Calculated properties

According to PET-OMat-S (machine-learned potential), Sc2MoAl3 (R-3m) has a softest optical mode frequency at q = 0 (negative if unstable) of 118.9 1/cm.
According to PBE0-1/3, CdZnSn2As4 (I-4) has a calculated VBM–CBM gap of 1.59 eV.
In the lab, unstrained HfO2 (P21/c) shows a highest zone-centre phonon of 773 cm⁻¹ (Raman scattering). According to DFT (PBEsol), tetragonal HfO<sub>2</sub> (shear strain of +1.8% between the [001] and [110] directions) (remark: without LO-TO splitting) has a highest Γ-point phonon frequency of 665 1/cm.
At the DFT (PBEsol) level, TaNbCu₃Ti₃ intermetallic (P4mm) shows a calculated VBM–CBM gap of 0.00 eV.
At the WC level, MoNi4 (R-3m) shows a spin polarisation of the electronic states near the Fermi level of -55.06 % and a maximum local spin moment of 0.560 Bohr magnetons.
According to r²SCAN50, AgPO3 (C2/m) (on the lattice of AgAsO3) has a calculated VBM–CBM gap of 5.53 eV.
At the r2SCAN meta-GGA level, Sr<sub>2</sub>LaTaSe<sub>6</sub> (R-3, #148) shows a density of 5.345 g/cc, an average nearest-neighbor distance of 2.724 Å, a unit cell dimension a of 7.603 Å, a c-axis length of 18.04 Å and a mean Sr-site bond distance (CN = 6) of 3.158 Å.
According to r2SCAN meta-GGA, MgHg<sub>3</sub>SeTe<sub>3</sub> (R3m, #160) (remark: without LO-TO splitting) has a highest Γ-point phonon frequency of 256 1/cm.
According to HISS, Lu<sub>2</sub>Co<sub>2</sub>Al (Immm, #71) (remark: doubtful: it relaxed to a cell whose proportions differ from the given one's by over 8%) has a calculated VBM–CBM gap of 0.00 eV.
At the HSEsol level, wolframite-type NiMoO<sub>4</sub> (remark: not the ground state) shows a volume per atom of 10.3 Å³ per atom.
According to AFQMC, PNS (I2<sub>1</sub>2<sub>1</sub>2<sub>1</sub>, #24) has an atomisation energy per atom of 3.927 eV atom⁻¹.
At the r2SCAN meta-GGA level, BePbSb<sub>2</sub> (I-42d, #122) (biaxially strained by +2% in the (100) plane, cell otherwise fixed) shows a softest optical mode frequency at q = 0 (negative if unstable) of 46.82 1/cm.